Computed values

compound; symmetry; method; remark; maximum zone-center phonon frequency (no LO-TO splitting) [cm⁻¹]; experimental value
Lu2(CN2)3; R-3c; r²SCAN; without LO-TO splitting; 2273; highest zone-centre phonon = 2080 cm⁻¹ (infrared)
wurtzite zinc oxide; -; HSEsol; without LO-TO splitting; 566; highest zone-centre phonon = 552 cm⁻¹ (the silent B1 mode, at 10 K, by inelastic neutron scattering, on a single crystal)
orthorhombic MgFeGaO4; Imma; r²SCAN; without LO-TO splitting; 677; -
orthorhombic LaScS3; Pnma; r²SCAN; without LO-TO splitting; 357; -
tetragonal Zr2TiO6; P4_2/mnm; r²SCAN; without LO-TO splitting; 790; -
orthorhombic Ni2Mn3O8; Pmn2_1; r2SCAN+U; without LO-TO splitting; 741; -
monoclinic AgGaTeS; Cc; r2SCANh; without LO-TO splitting; 336; -
tetragonal AgAl3As2Te2; P-4m2; HSE; without LO-TO splitting; 381; -
LiHgPO4; P-421m; r2SCANh; without LO-TO splitting; 1086; -
Ba8In8O19; Cm; HSE; without LO-TO splitting; 651; -
La3FeO6; Cmc21; r²SCAN; without LO-TO splitting; 634; -
NaLuO2; R-3m; r2SCANh; without LO-TO splitting; 515; -
monoclinic Dy2MgTiO6; P2_1/c; r2SCAN+rVV10; without LO-TO splitting; 711; -
monoclinic HfVO4; C2/m; r2SCAN+U; without LO-TO splitting; 900; -
calcium ferrite-type CaAl2O4; Pnma; r²SCAN; without LO-TO splitting; 796; -
NbV3O8; Cm; r2SCAN+U; without LO-TO splitting; 899; -
rhombohedral Sr6ScAl(BO3)6; R-3; r2SCAN0; without LO-TO splitting; 1383; -
ilmenite-type MgGeO3; R-3; r2SCANh; without LO-TO splitting; 730; highest zone-centre phonon = 719 cm⁻¹ (powder, 293 K, Raman spectroscopy)
tetragonal ordered Sr0.8Ca0.2O; I4/m; r2SCAN0; without LO-TO splitting; 389; -
monoclinic ordered Sr0.2Ca0.8O; C2/m; r2SCAN0; without LO-TO splitting; 493; -
Li2SnSiS4; I-42m; r2SCANh; without LO-TO splitting; 519; -
Na2O; Fm-3m; r2SCANh; without LO-TO splitting; 303; -
rhombohedral Mn2InCr3Se8; R-3m; r²SCAN; without LO-TO splitting; 274; -
cubic ordered Mg0.75Cd0.25Te; P-43m; r2SCAN+rVV10; without LO-TO splitting; 273; -